Simulation summary

Within r2SCAN, La2Au2CuPt3 (Cm) is found to have a density of states N(E) averaged over approximately E_F ± 0.2 eV of 0.300 states/eV per atom.

MoPt2Cd (P4/mmm, no. 123) (same cell size and shape as CrPt2Cd) was studied in HSE06, where its calculated electronic band gap equals 0.00 eV.

Within r2SCAN, Sr2FeTaO6 (Fm-3m, no. 225) (remark: doubtful: two programs disagree under PBEsol) is found to have a B_0 of 177 GPa.

Within PBEsol, RhSnTe (P21/c) (+3% biaxial strain in the (010) plane) is found to have a strain energy per atom of 22.87 meV atom⁻¹ and a direction-averaged in-plane stress σ_ip (positive for tension) of 5.338 GPa.

Within LDA, MgMnNi2N (P4/mmm) is found to have a magnetic moment per atom of 0.23 μB per atom.

ZrPt5Co2 (I4/mmm, no. 139) was studied in PBEsol (remark: without LO-TO splitting), where its top zone-centre optical mode equals 241 cm^-1.

Within HSE06, K2Cd2STeSe (Cm) is found to have a calculated direct gap E_g,dir of 2.257 eV.

Within PBEsol, Cs2CeI6 (Fm-3m, no. 225) (remark: doubtful) is found to have a hole effective mass (harmonic mean over directions) of 0.875 m_e.

Mg3S2Se (R3m) was studied in r2SCAN, where its volumetric mass density equals 2.507 g/cc, its average distance from each atom to its closest neighbor equals 2.470 Å, its cell length a equals 4.082 Å, its unit-cell edge length c equals 29.75 Å and its average Mg-site bond length (4 nearest neighbors) equals 2.494 Å.

A15 Ti3Sb was studied in r2SCAN, where its volume per atom equals 17.6 Å³ per atom. Experimentally, it has a volume of 17.76 Å³/atom (diffraction).

Within r2SCAN, HfV2SiC4 (P3m1, no. 156) (under 8 GPa) is found to have a relative volume change of -4.031 %.

Within r2SCAN, YGeTaO6 (P312) (-2% biaxial strain in the (0001) plane) is found to have a volume per atom of 12.0 Å³ per atom.

Within MEAM (force field), L12 TiPd3 (+1.2% (111) biaxial strain) is found to have a softest optical mode frequency at q = 0 (negative if unstable) of 126.5 cm^-1.

Sc5HfMn4 (P4/mmm, no. 123) was studied in PET-OMat-S (machine-learned potential) (remark: doubtful: it relaxed to a cell whose proportions differ from the given one's by over 8%; without LO-TO splitting), where its top zone-centre optical mode equals 200 cm^-1.

Cr5B3 (I4/mcm, no. 140) was studied in r2SCAN+rVV10, where its calculated electronic band gap equals 0.00 eV. In experiments on it, the band gap is 0 eV (metallic, no gap).

W3GaC2 (P63/mmc) was studied in revTPSS, where its density of states N(E) averaged over approximately E_F ± 0.4 eV equals 0.612 states/eV per atom.